monoclinic Ge2SiN4 [Cc], neutral Ge self-interstitial (Ge_i), 28-site supercell, all Δμ = 0 relative to the elemental phases
functional: SevenNet-l3i5 (machine-learned potential)
formation energy E_f: 8.16 eV

Cd5S3SeTe [R3m]
functional: GGA-PBEsol
cell length a: 4.242 angstrom
c-axis lattice parameter: 52.17 angstrom

WMoSe4 [Pmma]
functional: GGA-PBEsol
remark: doubtful: it includes the strain energy of another functional's geometry
enthalpy of formation: -0.66 eV atom⁻¹

chalcopyrite CuInSe2 [I-42d], (110) surface, 8.2 Å film
functional: HSE06 hybrid DFT
theoretical VBM–CBM gap: 1.57 eV
experiment: bulk CuInSe2 (chalcopyrite, I-42d): band gap 0.99 eV

Zr2RuFeSe2 [R3m]
functional: GGA-PBE
remark: doubtful
arithmetic mean of the Voigt and Reuss shear moduli: 56.35 GPa
Young's modulus (Voigt–Reuss–Hill average): 149.2 GPa
elastic constant C11: 210.8 GPa
elastic constant C12: 106.6 GPa
elastic constant C13: 105.7 GPa
elastic constant C33: 216.4 GPa

MgPd5P [P4/mmm], Cd substituting for Mg, 1 in 4
functional: GGA-PBEsol
cell length a: 3.895 angstrom
c-axis lattice parameter: 6.873 angstrom
average distance from the dopant site to its 12 nearest neighbors: 2.812 angstrom
relative variation of the volume per atom: 0.657 %

trigonal Sn4SiGe3 [P3m1], substitutional Mn impurity at the Si site (MnSi), (0001) biaxial strain ε∥ = +3% (ordered-cell indexing), 1 of 4 sublattice sites
functional: GGA-PBEsol
cell length a: 4.414 angstrom
c-axis lattice parameter: 13.73 angstrom
average distance from the dopant site to its 4 nearest neighbors: 2.635 angstrom
relative variation of the volume per atom: -1.591 %

LaNiSi [I41md], (100) surface, 8.4 Å film
functional: r2SCAN meta-GGA
theoretical VBM–CBM gap: 0.00 eV
experiment: bulk LaNiSi (I41md): band gap 0 eV (a metal, no gap)